Task: estimate the r2SCAN result for orthorhombic YGe3N5 [Pna21, no. 33].
Answer: atomic volume 12.7 Å³ per atom

Task: estimate the r2SCANh result for SrGa2O3Se [P-31c].
Answer: atomic volume 17.0 Å³ per atom

Q: What does r2SCAN+U give for monoclinic Cs2Fe2VO5(PO4) [C2/m, no. 12]?
A: The atomic volume is 16.1 Å³ per atom.

Task: estimate the r2SCAN+U result for monoclinic CuMnSbO4 [P2/m, no. 10].
Answer: atomic volume 14.3 Å³ per atom

Q: What does r2SCAN give for orthorhombic MnAlF7 [Imma, no. 74]?
A: The atomic volume is 12.4 Å³ per atom.

Task: estimate the r2SCAN result for tetragonal HgF2 [P42/mnm, no. 136].
Answer: atomic volume 16.7 Å³ per atom
In experiments on HgF2 (Fm-3m), the volume is 14.17 Å³/atom (diffraction).

Task: estimate the r2SCAN+rVV10 result for rhombohedral Ti3RuS6 [R-3, no. 148].
Answer: atomic volume 16.8 Å³ per atom

Q: What does r2SCAN+U give for cubic Ni6CrO8 [Fm-3m, no. 225]?
A: The atomic volume is 9.7 Å³ per atom.

Task: estimate the r2SCAN result for tetragonal Sr6Ge [P4/nmm, no. 129].
Answer: atomic volume 50.0 Å³ per atom

Task: estimate the r2SCAN result for MoRh2Cu [C2/m].
Answer: atomic volume 13.7 Å³ per atom

Task: estimate the r2SCAN result for orthorhombic Mn3Zn2Ge5 [Cmcm, no. 63].
Answer: atomic volume 17.5 Å³ per atom

Q: What does r2SCAN give for Ba2Nb2O5 [I4/mmm]?
A: The atomic volume is 15.4 Å³ per atom.

Task: estimate the r2SCAN result for cubic VGe [P213, no. 198].
Answer: atomic volume 14.2 Å³ per atom

Q: What does r2SCAN give for monoclinic PrZn3GaN4 [P21/m, no. 11] (without spin polarization)?
A: The atomic volume is 12.8 Å³ per atom.

Q: What does r2SCAN give for trigonal Cu2GaGe [P3m1, no. 156]?
A: The atomic volume is 15.4 Å³ per atom.

Task: estimate the r2SCAN result for triclinic Li7Nb12O24 [P-1, no. 2].
Answer: atomic volume 10.9 Å³ per atom